First-principles data

PBEsol predicts that the (010) surface of Na2LiN3O6 (Imm2) (5.1 Å film) has an EA of 2.67 eV. MACE-MPA-0+D3(BJ) (machine-learned potential) predicts that NbOBrI (C2) has a K_0 of 20 GPa. PBEsol gives the (10-10) surface of Zr2NbC2N (P-3m1) (8.4 Å film) a vacuum work function of 3.71 eV. r2SCAN gives Hf(Ta) in TiTaCo6 (No. 123) (1/4 substitution) (remark: doubtful: it includes the strain energy of another functional's geometry) a substitution energy E_sub of 0.32 eV. PBE gives Hf3Zr (No. 187) a density of states within about 0.2 eV of the Fermi energy of 0.838 states/eV per atom, an average band velocity magnitude at E_F of 3.367 10⁵ m/s, an arithmetic mean of the Voigt and Reuss shear moduli of 52.10 GPa, an isotropic Young's modulus in the Voigt–Reuss–Hill (VRH) scheme of 134.2 GPa, a C11 of 175.8 GPa and a C12 of 68.83 GPa. SCAN predicts that LaAuAl3 (No. 107) has a density of states within about 0.4 eV of the Fermi energy of 0.269 states/eV per atom. PBE predicts that the (0001) hexagonal MoSi2 surface (film thickness 4.4 Å) has a vacuum work function of 4.22 eV. Experimentally, MoSi2 (I4/mmm) has a work function of 4.73 eV. PBE predicts that CoB4 (No. 58) has a density of states within about 0.2 eV of the Fermi energy of 0.438 states/eV per atom. PBE gives PtCuAl4 (No. 67) a density of states within about 0.4 eV of the Fermi energy of 0.391 states/eV per atom. PBEsol predicts that Sb(As) (q = 0) (site 1 of 3) in In5PAs3Sb (No. 8) (relative to the pure elements, supercell of 30 atoms) has an energy of formation of 0.36 eV. PBE gives the (010) Cs3OCl surface (No. 62) (film thickness 9.0 Å) an E_surf of 0.13 J/m2. HSE06 gives a neutral F interstitial in fluorite CdF2 (Fm-3m) (24-atom cell) a computed largest gap near E_F of 3.812 eV, a computed HOMO-LUMO energy gap ΔE_HL of 1.018 eV, a total magnetization of the cell of 1 μ_B and a maximum site-projected spin moment of 0.649 μ_B. Experiment gives undoped CdF2 (Fm-3m) a band gap of 7.8 eV (an indirect gap, at an unstated temperature). revPBE predicts that a (110) film of Al2Cu (about 12 Å thick) has a computed E_gap of 0.00 eV. PBEsol gives AgGaNBr (No. 160) an a-axis lattice constant of 3.324 Å and a unit-cell edge length c of 21.22 Å. r2SCAN gives the (010) brookite TiO2 surface (film thickness 13.8 Å) an ionization potential of 8.16 eV. In the lab, TiO2 (phase not stated) shows an ionisation energy of 7.3 eV. LDA predicts that a neutral Sn vacancy (site 2 of 2) in Au3Cu3Sn2 (Amm2) (32-atom cell) has an average outward movement of the atoms coordinating the defect site of -0.214 Å and a maximum host-atom displacement of 1.116 Å.